Formula; Symmetry; Case; Theory; Volume [Å³/atom]; experiment
alpha-cristobalite-like carbon dioxide; P4₁2₁2, no. 92; -; TM; 7.5; CO2 (Pa-3): volume = 14.82 Å³/atom (150 K, diffraction)
scandium gallium aluminum nitride (ScGaAl₂N₄); P4mm, no. 99; under 4 GPa; DFT (PBEsol); 9.3; -
cobalt vanadium silicide (Co₂VSi₂); I4/mmm, no. 139; -; PET-OMat-S (machine-learned potential); 12.5; -
BaCd₂AuZn intermetallic; I4mm, no. 107; -; DFT (PBEsol); 24.2; -
potassium lithium mercury sulfide (KLiHgS₂); I-4m2, no. 119; -; r2SCAN meta-GGA; 23.3; -
Ga₂AlPAs₂; P3m1, no. 156; under 4 GPa; DFT (PBEsol); 20.9; -
Si₅GeS₁₂; C2, no. 5; -; DFT (PBEsol); 25.5; -
Zr2CdC; P63/mmc; -; DFT (PBEsol); 17.8; -